DFT results

Compound	Symmetry	measured	Method	Volume [Å³ per atom]
Co1 Na2 O3	C2/m, No. 12	-	r2SCAN+U	10
Ag1 Au2 Pd1	P4/mmm, No. 123	-	r²SCAN	17
Ag1 Ba6 Ir2	P-31m, No. 162	-	r²SCAN	45
Ag12 Al3 Mg1	P4/mmm, No. 123	-	r²SCAN	17
La1 Na3 Pu2 Te6	C2/m, No. 12	-	r2SCAN+rVV10	33
Al1 Cu1	C2/m, No. 12	-	r²SCAN	13
Ag1 O5 P1 Ti1	C2/c, No. 15	-	r²SCAN	12
Mg6 Pt1 Rh1	I4/mmm, No. 139	-	r²SCAN	19
C2 Cr4 Ge1 Zn1	P-6m2, No. 187	-	r²SCAN	12
Pd2 Sc1 Zr1	Fm-3m, No. 225	-	r²SCAN	18
Co1 Hf1 Ni1 Sn1	F-43m, No. 216	-	r²SCAN	15
Ni3 P2 Y1	C2/m, No. 12	-	r²SCAN	13
CH4BaN6O4	P-1, No. 2	-	r2SCAN+rVV10	10
Ba4 Co1 O10 Ti2	Cmce, No. 64	-	r2SCAN+U	15
Br6 Cr1 Cs2 Tl1	Fm-3m, No. 225	-	r2SCAN+U+rVV10	35
B2 In1 Y2	Cmmm, No. 65	-	r²SCAN	18
Pd6 Te1 Zr1	P4/mmm, No. 123	-	r²SCAN	16
Ag2 Al1 Ba1 S4	I222, No. 23	-	r²SCAN	23
Cs2 F1 O3 P1	Pnma, No. 62	volume 20.65 Å³/atom (100 K, diffraction)	r²SCAN	21
Ag3 Al4 Sn1 Sr2	P-4m2, No. 115	-	r²SCAN	23
Au3 Ga4 Pt1 Sr2	P-4m2, No. 115	-	r²SCAN	21
Cr1 Fe1 Ir2	Pmmm, No. 47	-	r²SCAN	13
TiTa3Ge2C2	P3m1	-	r²SCAN	14
Li1 O5 Pb1 Pu1	C2/c, No. 15	-	r²SCAN	15
As4 Ca1 Sr2 U1	P2/m, No. 10	-	r2SCAN+rVV10	28
Cd1 Dy1 Ni4	F-43m, No. 216	-	r²SCAN	14
Ga1 Ir1 Sc4 Zn2	R-3m, No. 166	-	r²SCAN	18
In7 Pt2 Pu1	I4/mmm, No. 139	-	r²SCAN	24
Cs2CrSnCl6	I4/mmm	-	r2SCAN+U+rVV10	29
Co1 In2 La5	Pbam, No. 55	-	r²SCAN	32
MnRu	Pnma	-	r²SCAN	13
Pt1 S2	R-3m, No. 166	Pt1 S2 (P-3m1): volume 18.26 Å³/atom (diffraction)	r2SCAN+rVV10	22